Simulation summary

LaRu2P2 (I4/mmm) by PBE+rVV10L (remark: doubtful: it includes the strain energy of another functional's geometry) → E_form -1.04 eV atom⁻¹
InAl2As3(11-20) surface (P3m1), 8.2 Å film by PET-OMAD-S (machine-learned potential) → surface energy 0.64 J m⁻²
ordered CdS0.5Te0.5(11-20) surface (P3m1), 6.5 Å film by DFT (PBE) → E_vac − E_VBM 5.61 eV
Ge2BiSbTe5(010) surface (Cm), 12.1 Å film by WC → electron affinity (EA) 3.88 eV
C14 Mg2Y, neutral Mg_Y, 36-atom cell, Y-rich by DFT (PBE) (remark: doubtful: it includes the strain energy of another functional's geometry) → formation energy E_f 0.34 eV
Ti5Te4 (I4/m), neutral N interstitial, 27-atom cell, Te-rich by DFT (PBE) → formation energy E_f -3.26 eV
Ag2CuSn(010) surface (P2_1/m), 9.1 Å film by r2SCAN meta-GGA → average nearest-neighbour interatomic distance 2.699 Å, separation of the film's two opposite outermost atomic planes 7.161 Å, shortest nearest-neighbor distance 2.634 Å
ZrGeO4 (Cmmm), neutral Zr_Ge, 24-atom cell, from the pure elements by MS2 (remark: doubtful: it includes the strain energy of another functional's geometry) → formation energy E_f -5.34 eV
PbSnBr4, freestanding sheet by rSCAN → E_vac − E_VBM 6.74 eV
ordered W0.5Mo0.5O3 (Pm) by PBE0@PBE → theoretical lowest direct band-gap energy E_dir 4.654 eV
PtPdSe4 (P21/c) by DFT (PBE) (remark: doubtful: it includes the strain energy of another functional's geometry) → E_form -0.26 eV atom⁻¹
SbI3Cl3F5 (P1) by PBE+D3(BJ) → crystallographic density Dx 3.607 g cm⁻³, average nearest-neighbour interatomic distance 2.139 Å, a 6.260 Å, unit-cell edge length b 6.337 Å, c lattice constant 8.210 Å, ⟨dNN⟩ for Cl 2.353 Å
HfTaSi2 (R-3m), (11-20) surface, 5.5 Å film by DFT (PBE) (remark: doubtful: it includes the strain energy of another functional's geometry) → surface energy 1.89 J m⁻²
CsRbSiBrI5(010) surface (Imm2), 7.9 Å film by DFT (PBEsol) → electron affinity (EA) 4.97 eV
Cd3SSeTe (Imm2) by DFT (PBE) → V/N 30.5 Å³ per atom
Ga4Al2N5P (P3m1) by DFT (PBEsol) → N(E) within ~0.4 eV of EF 0.052 states/eV per atom
TaNb2N3 (P-6m2) by DFT (PBE) → N(E) within ~0.4 eV of EF 0.107 states/eV per atom
ordered Cd0.2Zn0.8S(100) surface (I-4m2), 3.9 Å film by DFT-LDA (remark: doubtful: it includes the strain energy of another functional's geometry) → surface energy 0.57 J m⁻²
ordered HfSi0.5Sn0.5(010) surface (P2_1/m), 7.8 Å film by DFT (PBEsol) → theoretical band gap 0.00 eV
HfTiN(010) surface (Cmmm), 7.5 Å film by DFT (PBEsol) → average nearest-neighbour interatomic distance 2.106 Å, separation of the film's two opposite outermost atomic planes 6.497 Å, shortest nearest-neighbor distance 2.072 Å
orthorhombic PtSi (Pnma) by DFT (PBEsol) → E_form -0.74 eV atom⁻¹ [observed: formation enthalpy = -120 kJ/mol (298.15 K)]
Ga4Al2As5P (P1) by PBEsol+D3 → reciprocal of the direction-averaged inverse hole effective mass 0.193 m_0, Ga2AlP3–Ga2AlAs3 mixing energy (Cc endmembers as reference) 3.309 meV per atom
Ni3Ga (Pm-3m), (111) surface, 4.1 Å film by DFT (PBEsol) → average nearest-neighbour interatomic distance 2.420 Å, separation of the film's two opposite outermost atomic planes 2.329 Å, shortest nearest-neighbor distance 2.392 Å
Hf2CH(10-10) surface (R-3m), 5.7 Å film by DFT-LDA → N(E) within ~0.2 eV of EF 0.561 states/eV per atom
SrPb2Al3Ge3H3 (R3) by PET-MAD-S 1.6 (machine-learned potential) (remark: doubtful: the cell and its end members may not have kept one structure) → SrAlGeH–PbAlGeH mixing energy (P3m1 endmembers as reference) 5.563 meV per atom
Ge3Si (P-4m2), (100) surface, 5.9 Å film, hydrogen-capped by DFT (PBEsol) → electron affinity (EA) 3.24 eV
MoTe2, W_Mo in a sheet, 1 in 12 by HSE06 hybrid DFT → electron affinity (EA) 3.50 eV
Na3LiCl4 (P-43m) by PET-OMat-S (machine-learned potential) → V/N 27.8 Å³ per atom
AuGa2 (Fm-3m) by r2SCAN meta-GGA → N(E) within ~0.4 eV of EF 0.287 states/eV per atom
CdPSe3 (R-3) by PET-OMAD-S+D3(BJ) (machine-learned potential) → V/N 22.5 Å³ per atom
hexagonal Gd2O3(0001) surface (P-3m1), 17.5 Å film by HSE06+D3(BJ) → magnetic moment 2.80 μB per atom
WCoAl(0001) surface (P3_112), 6.4 Å film by DFT (PBEsol) → theoretical band gap 0.00 eV